| formula | space group | measured | functional | cell volume per atom [Å³/atom] |
|---|---|---|---|---|
| Nb2Co3Be12Ga2 | R-3m | - | r2SCAN | 10.1 |
| cesium iodate | R3m, No. 160 | volume = 20.37 Å³/atom (296 K, diffraction) | PBE | 22.2 |
| Ca$_5$Fe$_3$O$_8$ | F222, No. 22 | - | r2SCAN+U | 12.4 |
| CsCuF$_3$ | C2/c, No. 15 | - | HSE06 | 19.4 |